monoclinic In5RbS8 (C2/m, #12)
functional: r2SCAN
gap slope with pressure: 71.2 meV/GPa
calculated gap slope with log volume: -3.07 eV
calculated least direct gap slope with log volume: -4.94 eV
hydrostatic bulk modulus: 43.1 GPa

orthorhombic CdPbO3 (Pnma, #62)
functional: r2SCAN
gap slope with pressure: 24.9 meV/GPa
calculated gap slope with log volume: -3.60 eV
calculated least direct gap slope with log volume: -3.72 eV
hydrostatic bulk modulus: 144 GPa

RbGaS2 (C2/c)
functional: r2SCAN+rVV10
gap slope with pressure: 119 meV/GPa
calculated gap slope with log volume: -4.11 eV
calculated least direct gap slope with log volume: -4.11 eV
hydrostatic bulk modulus: 34.6 GPa

monoclinic Mn5(HPO4)2(PO4)2·4H2O (C2/c, #15)
functional: r2SCAN+U
gap slope with pressure: 15.0 meV/GPa
calculated gap slope with log volume: -1.22 eV
calculated least direct gap slope with log volume: -1.44 eV
log moment slope with log volume: 0.05
hydrostatic bulk modulus: 81.5 GPa

triclinic SnMnLaSrO6 (P1, #1)
functional: r2SCAN+U
gap slope with pressure: -25.4 meV/GPa
calculated gap slope with log volume: 3.77 eV
calculated least direct gap slope with log volume: 2.76 eV
log moment slope with log volume: 0.22
hydrostatic bulk modulus: 149 GPa

rhombohedral KZn2BO3Cl2 (R32, #155)
functional: r2SCAN
gap slope with pressure: 51.5 meV/GPa
calculated gap slope with log volume: -1.39 eV
calculated least direct gap slope with log volume: -0.98 eV
hydrostatic bulk modulus: 27.0 GPa

monoclinic GaSr3Sb3 (P21/c, #14)
functional: r2SCAN+rVV10
gap slope with pressure: -41.0 meV/GPa
calculated gap slope with log volume: 1.61 eV
calculated least direct gap slope with log volume: 1.42 eV
hydrostatic bulk modulus: 39.3 GPa
lab value: bulk modulus = 39.4 GPa (polycrystal, 98% dense, 300 K, ultrasonic sound velocities)

Rb3CuSe2 (R-3c)
functional: r2SCAN+rVV10
gap slope with pressure: 123 meV/GPa
calculated gap slope with log volume: -2.28 eV
calculated least direct gap slope with log volume: -2.28 eV
hydrostatic bulk modulus: 18.5 GPa

orthorhombic Bi2Ba3O (Pbam, #55)
functional: r2SCAN+rVV10
gap slope with pressure: 72.4 meV/GPa
calculated gap slope with log volume: -2.33 eV
calculated least direct gap slope with log volume: -1.86 eV
hydrostatic bulk modulus: 32.2 GPa

cubic AlCoNbLi (F-43m, #216)
functional: r2SCAN
gap slope with pressure: -4.5 meV/GPa
calculated gap slope with log volume: 0.70 eV
calculated least direct gap slope with log volume: -0.88 eV
hydrostatic bulk modulus: 155 GPa

trigonal KLa(SO4)2·H2O (P3221, #154)
functional: r2SCAN
gap slope with pressure: 114 meV/GPa
calculated gap slope with log volume: -5.30 eV
calculated least direct gap slope with log volume: -5.25 eV
hydrostatic bulk modulus: 46.6 GPa

Sr3EuCl8 (I4/mmm)
functional: r2SCAN+rVV10
gap slope with pressure: -69.3 meV/GPa
calculated gap slope with log volume: 2.79 eV
calculated least direct gap slope with log volume: 2.63 eV
log moment slope with log volume: 0.00
hydrostatic bulk modulus: 40.2 GPa